First-principles data

Bi5Rh4Ni (space group #123) by r2SCAN+rVV10 => density 11.88 g/cm³, energy above competing phases 246 meV/atom, cohesive energy 4.04 eV/atom, states at Fermi level 0.65 per eV per atom
NbRuO5 (space group #129) by r2SCAN+rVV10 => computed band gap 0.00 eV
Zn2Fe8Nb2Sc3(101) surface (space group #82) by DFT-r2SCAN => surface energy 2.01 J/m2
Cr2CoCuTe6 (space group #189) by r2SCAN+rVV10 => volume 25.5 Å³/atom
GeTeSe4 (space group #63) by r2SCAN+rVV10 => volume 26.8 Å³/atom
Pd2Ni (space group #164), double counting: fixed, bands: pbesol, kelvin: 600 by PBEsol+DMFT at 600 K with a fixed double counting, paramagnetic => paramagnet's gap by DMFT 0.0 eV, mass enhancement by DMFT 1.90, electronic heat capacity coefficient γ by DMFT, per formula unit 32.4 mJ/(mol K²), paramagnet's largest lasting local moment along one axis by DMFT 0.70 μB, largest instantaneous local moment along one axis by DMFT 1.08 μB
Ag4SeS (space group P21) by HSE06+D3 => bulk modulus in HSE06 74 GPa, shear modulus in HSE06 14 GPa, Young's modulus in HSE06 38 GPa, mean sound speed 1.47 km/s, shear modulus of the softest plane and direction 8.0 GPa
NbCuO4 (space group #11) by DFT-r2SCAN => volume 12.7 Å³/atom
YLa2B3N6 (space group #2) by r2SCAN+rVV10 => formation energy -1.62 eV/atom
FeSi-type cobalt monogermanide by DFT-r2SCAN => computed band gap 0.00 eV; vs experiment: band gap = 0 eV (metallic, no gap)
Zn5Ru4Sc3 (space group #164) by DFT-r2SCAN => formation energy -0.29 eV/atom
In3AsS6 (space group #1) by r2SCAN+rVV10 => volume 22.0 Å³/atom
Sn7GaK (space group #215) by r2SCAN+rVV10 => volume 32.6 Å³/atom
Ru2Zn2O5 (space group #12) by DFT-r2SCAN => density 7.09 g/cm³, energy above competing phases 278 meV/atom, cohesive energy 4.35 eV/atom
calcium nitride (space group #155) by DFT-r2SCAN => volume 18.2 Å³/atom
wurtzite cobalt(II) oxide by r2SCAN+U+rVV10 => formation energy -1.19 eV/atom; vs experiment: CoO (Fm-3m): formation enthalpy = -237.9 kJ/mol
TiVF6 (space group Fm-3m) by DFT-HSE06 => computed least direct gap 1.31 eV
MoAl2O5 (space group #14) by DFT-r2SCAN => density 5.09 g/cm³, energy above competing phases 53 meV/atom, cohesive energy 6.18 eV/atom
InPd2F7 (space group #20) by DFT-r2SCAN => density 5.43 g/cm³, energy above competing phases 41 meV/atom, cohesive energy 3.60 eV/atom
Mo5Y (space group #14) by DFT-r2SCAN => density 8.68 g/cm³, energy above competing phases 55 meV/atom, cohesive energy 5.32 eV/atom, states at Fermi level 0.69 per eV per atom
CuLaO3 (space group #167) by r2SCAN+U => largest altermagnetic splitting 0.19 eV, mean altermagnetic splitting 0.034 eV, lead of the best altermagnetic order over the best other 130.0 meV per magnetic atom
Mo2ThInN5 (space group #143) by DFT-r2SCAN => volume 12.7 Å³/atom
Sn5Si (space group #193) by DFT-r2SCAN => volume 32.3 Å³/atom
LaCo2As3 (space group Pbcm) by r2SCAN+rVV10 => volume 17.3 Å³/atom
Al4Nb2Y(112) surface (space group #139) by DFT-r2SCAN => work function 3.89 eV
TaSiO4 (space group #2) by DFT-r2SCAN => volume 12.6 Å³/atom
Mn2SrP2 (space group #62) by r2SCAN+rVV10 => largest atomic moment 3.78 μB, magnetisation 0.00 T, lead of parallel spins over the best other order -419 meV per magnetic atom
MnW13Ti2 (space group #166) by DFT-r2SCAN => formation energy -0.01 eV/atom
V3Cu2 (space group Fmmm) by DFT-r2SCAN => computed band gap 0.00 eV
ZrAsTe (space group #71), non-spin-polarized by r2SCAN+rVV10 => volume 23.8 Å³/atom
Ta2NiN4 (space group #13), non-spin-polarized by DFT-r2SCAN => density 9.69 g/cm³, cohesive energy 6.55 eV/atom
Ir9MnMo2(10-11) surface (space group #166) by r2SCAN+rVV10 => work function 5.19 eV